Calculated properties

[r2SCAN+rVV10] intermetallic TiNiCu4Al2 in Pmmm, #47, (010) biaxial strain, ε = +1%: DOS within ~0.2 eV of E_F = 0.548 states/eV per atom
[GGA-PBEsol] VRuCoSi3 in Pmm2: mean atomic volume = 13.9 Å³ per atom
[M06-SX] Ba3Fe2GeO9 in P-3m1, #164: largest atomic spin magnetic moment = 3.915 Bohr magnetons
[HSE] In2Se in C2/m (remark: doubtful: it includes the strain energy of another functional's geometry): ΔH_f = -0.28 eV per atom
[MACE-MPA-0 (machine-learned potential)] copper yttrium manganese selenide (Cu2YMnSe4) in I-42m, #121: modulus of rigidity (Hill average) = 3.67 GPa, Young's modulus (Voigt–Reuss–Hill average) = 10.75 GPa, C11 = 55.33 GPa, C12 = 48.39 GPa, C13 = 48.55 GPa, C33 = 64.69 GPa
[GGA-PBEsol] Ca3SiO in Imma, +2% uniaxial strain along [100], other dimensions held: energy difference ΔE with respect to the unstrained lattice = 3.062 meV atom⁻¹, stress along the uniaxial loading direction (positive for tension) = 2.533 GPa
[r2SCAN-L] SrMg2V2O8 in R3m: mean atomic volume = 12.5 Å³ per atom
[SevenNet-0 (machine-learned potential)] BaNiS2O8 in R-3, #148 (remark: without LO-TO splitting): highest optical phonon frequency at Γ = 1085 cm^-1
[HSE] antifluorite K2O in Fm-3m, #225: calculated bandgap energy = 3.09 eV
[r²SCAN] silver indium selenide (AgInSe2) in Imma, #74: DOS within ~0.4 eV of E_F = 0.248 states/eV per atom, energy per atom referenced to the R-3m atomic arrangement = 28.07 meV atom⁻¹
[r²SCAN] uranium cobalt silicide (U2Co3Si) in P6_3/mmc, #194, (0001) biaxial strain, ε = +2.4% (remark: doubtful): mean atomic volume = 14.5 Å³ per atom
[LDA] ordered Ge0.5Si3.5C in Imm2, #44, pressure: 1.5 GPa: DOS within ~0.2 eV of E_F = 0.104 states/eV per atom
[r²SCAN] intermetallic Fe3Ir5CoNi in Pm, #6 (remark: doubtful: the cells may be in different spin or electronic states, so their differences needn't come from the stated change): DOS within ~0.2 eV of E_F = 1.078 states/eV per atom, DOS spin polarization near E_F = 16.69 %, largest atomic spin magnetic moment = 2.860 Bohr magnetons
[LDA] CaSbTe3 in R-3, #148 (remark: doubtful: it includes the strain energy of another functional's geometry): ΔH_f = -0.49 eV per atom
[HSE] intermetallic FePd4Au in Pmmm, #47, 90° spiral spin structure: largest atomic spin magnetic moment = 3.763 Bohr magnetons, energy referenced to the calculation started from parallel spins = 97.95 meV per Fe atom
[r²SCAN] yttrium silver selenide (YAgSe2) in P-42_1m, #113: average electron effective mass = 0.38 m_0
[HSE06+D3] SnPt2SSe5 in P3m1, -3.6% biaxial strain in the (0001) plane: strain perpendicular to the (0001) plane = 6.224 %
[LDA] CoCrS2Br2, sheet, uniaxial ε = +1% along the shortest lattice translation: VBM depth below vacuum = 5.75 eV
[r²SCAN] intermetallic Ti2WMoCo8 in P3m1, #156, [0001], [1-100] shear strain component = +1.8% (remark: doubtful): DOS within ~0.4 eV of E_F = 1.089 states/eV per atom, DOS spin polarization near E_F = -35.17 %, largest atomic spin magnetic moment = 1.777 Bohr magnetons, energy difference ΔE with respect to the unstrained lattice = 0.820 meV atom⁻¹, shear component of the stress tensor = 1.152 GPa
[HISS+SOC] Pb4Sb6S13 in P1, at 1.5 GPa: calculated lowest direct band-gap energy E_dir = 1.600 eV, directional harmonic mean hole mass ⟨1/m_h*⟩⁻¹ = 0.720 m_0
[r²SCAN] barium calcium niobium oxide (Ba3Ca2Nb4O15) in P3m1, #156: directional harmonic mean hole mass ⟨1/m_h*⟩⁻¹ = 1.602 m_0
[GGA-PBEsol] RbTlIn2ICl3 in Pm, #6: mean atomic volume = 35.1 Å³ per atom
[HSE] yttrium carbide (YC) in P-6m2, #187: DOS within ~0.2 eV of E_F = 0.527 states/eV per atom, Fermi velocity averaged over the Fermi surface = 5.140 10⁵ m/s, E − E(Cmcm) = 465.3 meV atom⁻¹
[r2SCAN+SOC] Hg2Sn2Se3Te in Amm2, #38 (remark: doubtful: it includes the strain energy of another functional's geometry): ΔH_f = -0.17 eV per atom
[GGA-PBEsol] intermetallic MoPt4Ni4 in I4/mmm, #139: ΔH_f = -0.11 eV per atom
[r²SCAN] BaLaFeRuO6 in P-421m: total magnetic moment per atom = 0.66 Bohr magnetons per atom
[GGA-PBEsol] SmAsSe in P4/nmm, -1.2% biaxial strain in the (001) plane: strain perpendicular to the (001) plane = 1.127 %
[PET-OMat-S (machine-learned potential)] barium palladium iridium silicide (BaPdIrSi2) in I-4m2, #119: bulk modulus = 59 GPa
[rVV10] SnSc6Te10 in R-3m (remark: doubtful: the gap is so narrow that the bands may be inverted): average electron effective mass = 0.77 m_0
[PBEsol0] lanthanum scandium gallium oxide (La2ScGaO6) in C2/m, #12: calculated lowest direct band-gap energy E_dir = 6.437 eV
[GGA-PBEsol] low-temperature orthorhombic La2CuO4, (001) biaxial strain, ε = -1.5%: mean atomic volume = 13.2 Å³ per atom [experiment: unstrained La2CuO4 (Cmce): volume = 13.58 Å³/atom (diffraction)]
[MACE-MPA-0 (machine-learned potential)] intermetallic Co5Cu2Ag7 in P4/mmm, #123: modulus of rigidity (Hill average) = 46.68 GPa, Young's modulus (Voigt–Reuss–Hill average) = 123.8 GPa, C11 = 223.6 GPa, C12 = 58.92 GPa, C13 = 92.22 GPa, C33 = 143.0 GPa